1. orthorhombic C2N2S [Pbca]: r2SCAN+D3(BJ) volume per atom 16.9 Å³/atom [measured: volume 18.88 Å³/atom (diffraction)]
2. orthorhombic TaPb2 [Fddd], uniaxial strain ∥ [010]: +2%: r2SCAN volume per atom 24.4 Å³/atom
3. tetragonal Ba3Lu2Se6 [I4/mmm]: MACE-MPA-0 (machine-learned potential) volume per atom 33.6 Å³/atom
4. trigonal ZrSnPt3Se10 [P3m1]: GFN1-xTB (tight binding) (remark: doubtful: it relaxed to a cell whose proportions differ from the given one's by over 8%) volume per atom 20.0 Å³/atom
5. tetradymite-type Bi2Te2Se [R-3m], uniaxial strain ∥ [1-100]: -1.5%: LDA volume per atom 31.0 Å³/atom
6. orthorhombic BiSF [Pnma]: r2SCAN+D3(BJ) volume per atom 18.6 Å³/atom
7. orthorhombic ScSF [Pmmn]: SevenNet-l3i5+D3(BJ) (machine-learned potential) volume per atom 17.7 Å³/atom
8. Fe5CoRh2 [I4/mmm], -0.75% biaxial strain in the (001) plane: LDA volume per atom 11.6 Å³/atom
9. rhombohedral MnRu2Li [R-3m], 3 GPa: PET-OMat-S (machine-learned potential) volume per atom 12.0 Å³/atom
10. guanajuatite (bismuth triselenide): PBEsol volume per atom 27.4 Å³/atom [measured: volume 28.11 Å³/atom (diffraction)]
11. C12H12Br4CuN2 [P-1], +1.6% biaxial strain in the (100) plane: rVV10 volume per atom 12.4 Å³/atom [measured: unstrained C12H12Br4CuN2 (P-1): volume 12.62 Å³/atom (120 K, diffraction)]
12. monoclinic InNF [C2/m]: optB86b-vdW volume per atom 20.7 Å³/atom
13. tetragonal Sc5In4Sn [P4/mmm]: PET-OMAD-S (machine-learned potential) volume per atom 21.6 Å³/atom
14. BaIrIn2 [Cmcm]: MACE-MPA-0 (machine-learned potential) volume per atom 26.8 Å³/atom [measured: volume 25.71 Å³/atom (diffraction)]
15. trigonal Ta3Mn8Hg [P3m1]: MACE-MPA-0 (machine-learned potential) volume per atom 13.3 Å³/atom
16. monoclinic MnRuBr6 [C2/m], biaxially strained by -0.8% in the (010) plane: r2SCAN+rVV10 volume per atom 26.9 Å³/atom
17. Pb3SeTe2 [P-3m1]: PET-OMAD-S (machine-learned potential) volume per atom 31.7 Å³/atom
18. orthorhombic CuPtO3 [Cmmm]: r2SCAN volume per atom 10.9 Å³/atom
19. orthorhombic Ca2Hf2S3O3 [Fmm2]: r2SCAN volume per atom 17.7 Å³/atom
20. monoclinic Fe4Pt3Co [C2/m]: PBEsol volume per atom 12.8 Å³/atom
21. monoclinic As4Te5 [P21/m], 1.5 GPa: rev-vdW-DF2 volume per atom 29.8 Å³/atom
22. hexagonal HfSb [P63/mmc]: PBEsol volume per atom 23.6 Å³/atom
23. monoclinic Ti2Co2SiGe [Pm], Pm ordered phase, 42% dissimilar pairs: r2SCAN volume per atom 13.2 Å³/atom
24. Ni8AuInSn2 [P3m1]: PBEsol volume per atom 13.3 Å³/atom